crystal & symmetry & system & theory & remark & result & lab value \\
\hline
AlNaSe$_2$ & R$\bar{3}$m, #166 & - & DFT (PBEsol) & - & static dielectric constant 13.5 & - \\
YHAt2 & P63/mmc & - & HSE06+D3 & - & lattice constant a 4.039 Å; lattice constant c 16.21 Å; density 7.393 g/cm³; mean distance to the nearest neighbour 2.765 Å & - \\
trigonal BaSi2 & P-3m1 & -0.75% biaxial strain in the (10-10) plane & SevenNet-0 (machine-learned potential) & without LO-TO splitting & highest zone-center phonon frequency 260 cm-1 & BaSi2 (orthorhombic, Pnma): highest zone-centre phonon 486 cm⁻¹ (film, Raman microscopy) \\
NO$_2$TiY & I2$_1$2$_1$2$_1$, #24 & - & HLE17 & - & mean electron effective mass 1.07 m_e & - \\
B$_3$Ca$_5$FO$_9$ & Cm, #8 & under uniaxial strain of +1.5% in the [010] direction & hybrid DFT (HSE06) & - & theoretical band gap 6.04 eV & - \\
GePtS$_2$Se$_2$ & Imm2, #44 & - & hybrid DFT (HSE06) & doubtful: it includes the strain energy of another functional's geometry & formation energy -0.38 eV/atom & - \\
Ba$_2$O$_8$Ti$_3$ & C2/m, #12 & - & rSCAN & doubtful: it includes the strain energy of another functional's geometry & formation energy -3.38 eV/atom & - \\
HgScAu2Si2 & Amm2 & - & DFT (r2SCAN) & - & lattice constant a 7.188 Å; lattice constant b 4.214 Å; lattice constant c 7.321 Å; density 10.42 g/cm³; mean distance to the nearest neighbour 2.628 Å; mean distance from Hg to its 14 nearest neighbours 3.220 Å & - \\
zinc-blende AlN & - & under uniaxial strain of -1.5% in the [111] direction & PET-OMat-S (machine-learned potential) & - & energy relative to the unstrained cell 3.128 meV/atom; uniaxial stress, positive in tension -6.189 GPa & - \\
Co$_2$LaSi$_2$Zr & P$\bar{3}$m1, #164 & - & SevenNet-l3i5 (machine-learned potential) & without LO-TO splitting & highest zone-center phonon frequency 305 cm-1 & - \\
CaCrF$_6$In & P312, #149 & - & hybrid DFT (HSE06) & - & volume 18.2 Å³/atom & - \\
As$_5$B$_2$Ga$_2$In & R3m, #160 & - & DFT (r2SCAN) & - & formation energy -0.03 eV/atom & - \\